Computed values

With PBEsol, we obtain for a two-dimensional crystal of ordered In$_{0.5}$Ga$_{0.5}$Se a lattice constant a of 3.862 Å, a mean distance to the nearest neighbour of 2.553 Å, a height between the outermost atoms of 5.088 Å and a mean distance from Ga to its 4 nearest neighbours of 2.525 Å.
With PBEsol, we obtain for V2CSi (R-3m) a lattice constant a of 2.865 Å and a lattice constant c of 19.00 Å.
With PBEsol, we obtain for alpha-cristobalite SiO$_2$ (P4$_3$2$_1$2, no. 96) a lattice constant a of 5.031 Å, a lattice constant c of 7.015 Å, a density of 2.247 g/cm³, a mean distance to the nearest neighbour of 1.619 Å and a mean distance from Si to its 4 nearest neighbours of 1.619 Å. In the lab, it shows a = 4.97, c = 6.92 Å (α cristobalite) and a density of 2.3 g/cm³ (cristobalite, tetragonal).
With PBE, we obtain for orthorhombic AgCuAl$_6$ (Pmmm, no. 47) a lattice constant a of 2.848 Å, a lattice constant b of 5.716 Å and a lattice constant c of 7.832 Å.
Calculations on $\mathrm{P_{Se}}$ in trigonal TiSnSe (P3m1, no. 156) (substituted fraction x = 1/9) with PBEsol yield a lattice constant a of 3.339 Å, a lattice constant c of 6.248 Å, a mean distance from the doped site to its 3 nearest neighbours of 2.426 Å and a change in volume per atom of -1.062 %.
With PBEsol, we obtain for $\mathrm{S_{N}}$ (site 3 of 4) in monoclinic Zn$_2$GeSiN$_4$ (Pc, no. 7) (doped with 6.25% sulfur) a lattice constant a of 5.206 Å, a lattice constant b of 6.439 Å, a lattice constant c of 5.399 Å, a mean distance from the doped site to its 4 nearest neighbours of 2.258 Å and a change in volume per atom of 4.852 %.
Calculations on tetragonal CuHf$_2$Sb$_3$ (P$\bar{4}$m2, no. 115) with PBE yield a lattice constant a of 3.920 Å and a lattice constant c of 8.575 Å. Experiment gives it a = 3.922, c = 8.595 Å (diffraction).
With r2SCAN, we obtain for FeB-type TiSi (Pnma) a lattice constant a of 6.511 Å, a lattice constant b of 3.633 Å, a lattice constant c of 4.991 Å, a density of 4.273 g/cm³, a mean distance to the nearest neighbour of 2.477 Å and a shortest distance between two atoms of 2.390 Å. As measured, TiSi (Pnma) has a = 6.55, b = 3.64, c = 4.99 Å (published cell of synthetic TiSi, on the paper's own axes) and a density of 4.21 g/cm³ (X-ray).
Calculations on In6Se5S (Cm) with PBE+D3(BJ) yield a lattice constant a of 16.70 Å, a lattice constant b of 4.013 Å and a lattice constant c of 12.42 Å.
With PBEsol, we obtain for orthorhombic MoPt (Pmma, no. 51) a lattice constant a of 4.455 Å, a lattice constant b of 2.718 Å and a lattice constant c of 4.913 Å. As measured, it has a = 4.475, b = 2.729, c = 4.914 Å (on the paper's own axes).
With PBE, we obtain for trigonal ordered Ta$_{0.5}$Nb$_{0.5}$C (P$\bar{3}$m1, no. 164) a lattice constant a of 3.708 Å and a lattice constant c of 8.869 Å.
Calculations on Ni substituting for Ir in RuIrSi2 (P4/mmm) (1 in 8) with r2SCAN yield a lattice constant a of 2.968 Å, a lattice constant c of 5.746 Å, a mean distance from the doped site to its 14 nearest neighbours of 2.690 Å and a change in volume per atom of -1.069 %.
With PBEsol, we obtain for $\mathrm{Ga_{Zn}}$ in wurtzite ZnS (P6$_3$mc, no. 186) (doped with 12.5% gallium) a lattice constant a of 3.823 Å, a lattice constant c of 6.243 Å, a mean distance from the doped site to its 4 nearest neighbours of 2.442 Å and a change in volume per atom of 2.848 %.
Calculations on tetragonal MgPbO$_2$ (P4/nmm, no. 129) with PBE yield a lattice constant a of 3.212 Å, a lattice constant c of 11.98 Å, a density of 7.079 g/cm³, a mean distance to the nearest neighbour of 2.193 Å and a shortest distance between two atoms of 2.049 Å.
With PBE, we obtain for $\mathrm{Ge_{Al}}$ in tetragonal Cu$_2$GaAlS$_4$ (I$\bar{4}$, no. 82) (substituted fraction x = 1/4) a lattice constant a of 5.376 Å, a lattice constant c of 10.66 Å, a mean distance from the doped site to its 4 nearest neighbours of 2.441 Å and a change in volume per atom of 1.439 %.
Calculations on CdHgSTe (R3m) with PBEsol yield a lattice constant a of 4.375 Å, a lattice constant c of 21.48 Å, a density of 6.615 g/cm³, a mean distance to the nearest neighbour of 2.602 Å and a shortest distance between two atoms of 2.510 Å.
Calculations on Al substituting for Ge (site 2 of 2) in Ge3SiO8 (P2/m) (8.33% Al) with PBE yield a lattice constant a of 4.417 Å, a lattice constant b of 2.851 Å, a lattice constant c of 8.861 Å, a mean distance from the doped site to its 6 nearest neighbours of 1.906 Å and a change in volume per atom of -0.221 %.
Calculations on $\mathrm{Zn_{Li}}$ in alpha-LiFeO2-type LiInO$_2$ (doped with 25% zinc) with PBE yield a lattice constant a of 4.472 Å, a lattice constant c of 9.366 Å, a mean distance from the doped site to its 4 nearest neighbours of 2.177 Å and a change in volume per atom of 2.799 %.
Calculations on orthorhombic Ge$_2$Si$_5$ (Imma, no. 74) with PBE yield a lattice constant a of 3.921 Å, a lattice constant b of 27.45 Å and a lattice constant c of 5.539 Å.
Calculations on V substituting for W in ZnWO4 (P2/c) (1 in 4) with PBE yield a lattice constant a of 4.695 Å, a lattice constant b of 5.800 Å, a lattice constant c of 4.953 Å, a mean distance from the doped site to its 6 nearest neighbours of 1.941 Å and a change in volume per atom of -1.754 %.
With PBE+D3(BJ), we obtain for monoclinic WMo$_2$S$_6$ (Cm, no. 8) a lattice constant a of 5.464 Å, a lattice constant b of 9.465 Å, a lattice constant c of 6.270 Å, a density of 6.080 g/cm³, a mean distance to the nearest neighbour of 2.401 Å and a β of the conventional cell of 106.9 °.
With PBE, we obtain for wurtzite GeC a lattice constant a of 3.248 Å and a lattice constant c of 5.345 Å.
With PBE, we obtain for NaCuAs (P63/mmc) a lattice constant a of 4.056 Å, a lattice constant c of 8.937 Å, a density of 4.212 g/cm³, a mean distance to the nearest neighbour of 2.640 Å and a shortest distance between two atoms of 2.341 Å.
With PBE, we obtain for O substituting for N in δ′-NbN (P63/mmc) (1 in 18) a lattice constant a of 2.981 Å, a lattice constant c of 5.587 Å, a mean distance from the doped site to its 6 nearest neighbours of 2.254 Å and a change in volume per atom of 0.283 %.
Calculations on $\mathrm{Zn_{Co}}$ in rhombohedral CoNi$_3$Si$_4$ (R3, no. 146) (substituted fraction x = 1/4) with PBEsol yield a lattice constant a of 6.328 Å, a lattice constant c of 7.761 Å, a mean distance from the doped site to its 7 nearest neighbours of 2.516 Å and a change in volume per atom of 2.560 %.
With PBE+D3(BJ), we obtain for $\mathrm{Bi_{Se}}$ in tetradymite-type Sb$_2$SeTe$_2$ (1 in every 7, with -0.8% equibiaxial strain parallel to (0001) in the ordered crystal's frame) a lattice constant a of 4.153 Å, a lattice constant c of 29.68 Å, a mean distance from the doped site to its 6 nearest neighbours of 3.072 Å and a change in volume per atom of 0.456 %.
With r2SCAN, we obtain for $\mathrm{O_{N}}$ in rhombohedral Sr$_2$NBr (R$\bar{3}$m, no. 166) (substituted fraction x = 1/7) a lattice constant a of 3.927 Å, a lattice constant c of 21.87 Å, a mean distance from the doped site to its 6 nearest neighbours of 2.662 Å and a change in volume per atom of -1.108 %.
With PBE, we obtain for orthorhombic TiSiGe (F222, no. 22) a lattice constant a of 4.940 Å, a lattice constant b of 8.462 Å, a lattice constant c of 8.705 Å, a density of 5.424 g/cm³, a mean distance to the nearest neighbour of 2.599 Å and a shortest distance between two atoms of 2.598 Å.
Calculations on rock-salt RbI (Fm$\bar{3}$m, no. 225) with PBE yield a lattice constant a of 7.485 Å. As measured, it has a = 7.32 Å (rocksalt).
Calculations on monoclinic WMo$_3$Se$_2$Te$_6$ (Pm, no. 6) with PBE+D3(BJ) yield a lattice constant a of 6.220 Å, a lattice constant b of 3.425 Å, a lattice constant c of 13.16 Å, a density of 8.283 g/cm³, a mean distance to the nearest neighbour of 2.661 Å and a β of the conventional cell of 93.89 °.
With PBEsol, we obtain for Ga3NP2 (P3m1) a lattice constant a of 3.639 Å and a lattice constant c of 8.941 Å.
Calculations on $\mathrm{Zn_{Si}}$ in tetragonal WGeSi (P4/mmm, no. 123) (doped with 25% zinc) with PBEsol yield a lattice constant a of 3.244 Å, a lattice constant c of 8.143 Å, a mean distance from the doped site to its 10 nearest neighbours of 2.673 Å and a change in volume per atom of 0.987 %.